Simulation summary

- Ga3CuAs2Te2 (P-4m2, No. 115), Al_{i}: a hydrogen-like model (on r2SCAN+rVV10's band mass) (remark: a hydrogen-like estimate) defect donor level below the conduction band edge 0.01 eV
- Al15C8SbS8 (C2): r2SCANh magnetic moment per atom 0.00 μB/atom
- GaRu4Zr3 (P4/mmm, No. 123), dilute Sb solute: r²SCAN Sb solution enthalpy -0.99 eV, antimony solution energy E_sol at saturation -0.04 eV, change in crystal volume on incorporating a single antimony impurity -2.4 Å³
- HgCd2O3 (R-3m), Na on Cd's site: a hydrogen-like model (on r2SCAN's band mass) (remark: a hydrogen-like estimate) energy separation between the deepest defect level and the nearest band edge 0.15 eV, depth of the impurity acceptor level above the top of the valence band 0.15 eV
- Zn3SeS2 (P3m1, No. 156): r2SCAN+rVV10 magnetic moment per atom 0.00 μB/atom
- (111)-oriented Co2CaSi3 surface (Cmcm, No. 63), NSP calculation: r²SCAN surface energy γ 1.55 J m⁻²
- CaSr3S4 (Cmmm, No. 65): r2SCAN+rVV10 formation enthalpy -2.47 eV per atom
- O3-NaTiO2 (R-3m), (0001) surface, slab: large: RPBE RPBE-calculated hydrogen adsorption energy ΔE_H* -0.29 eV
- Bi3CuZr5 (P63/mcm, No. 193): r²SCAN volume per atom 21.9 Å3/atom [measured: volume 22.81 Å³/atom (293 K, diffraction)]
- Ag2GeTe3 (Imm2, No. 44), Va_{Te}^0: r2SCAN+rVV10 change in total supercell magnetisation on introducing a vacancy 0.00 μB
- TaSn7Pb8Te16 (Cm, No. 8): r2SCAN+rVV10 maximum on-site magnetic moment 1.64 μB, spontaneous magnetization 0.03 T, absolute value of the spin polarization at EF 68 %, ferromagnetic stabilization energy relative to the lowest competing magnetic order 6 meV per magnetic atom
- (001)-oriented In2BaF8 surface (C2/m, No. 12): r²SCAN surface energy γ 0.53 J m⁻²
- RbSb2Se4 (P-1, No. 2): an optimally tuned hybrid with spin-orbit coupling theoretical band gap 1.77 eV
- NaRbO (P4/nmm, No. 129): HSE theoretical minimum direct band gap 3.80 eV
- Cu2SiTe2Se (Cmc21, No. 36): r²SCAN theoretical band gap 0.48 eV
- GaInCuAgTe4 (I-4, No. 82), Co_{i}: r2SCAN+rVV10, against HSE06's band edges defect donor level below the conduction band edge 0.36 eV, energy separation between the deepest defect level and the nearest band edge 0.36 eV
- rubicline (AlRbSi3O8): r2SCAN+rVV10 volume per atom 14.2 Å3/atom
- TaSe3 (P21/m): rev-vdW-DF2 volume per atom 21.8 Å3/atom
- Cu4Se5S (Pmmn), (100) surface: r²SCAN work function 5.38 eV
- K3Ta3O12B2 (P-62m, No. 189): HSE theoretical band gap 4.24 eV [measured: band gap 4.1 eV (powder, solid-state synthesis, later study)]
- (102)-oriented CdAg2GeTe4 surface (I-4, No. 82): HSE06, as a correction to r2SCAN+rVV10 ionization energy (HSE06) 5.39 eV, EA (HSE06, most stable surface) 4.43 eV
- GaY3O6 (Cmc21, No. 36): r2SCAN+rVV10 formation enthalpy -3.51 eV per atom
- (10-13)-oriented ZnPdBa surface (P63/mmc, No. 194): LDA work function 2.94 eV
- CdTlLiSe3 (Cm, No. 8): G₀W₀@r2SCAN (with r2SCAN's spin-orbit coupling added) theoretical Eg^dir (G0W0+SOC) 1.59 eV, theoretical Eg,dir − Eg (G0W0+SOC) 0.00 eV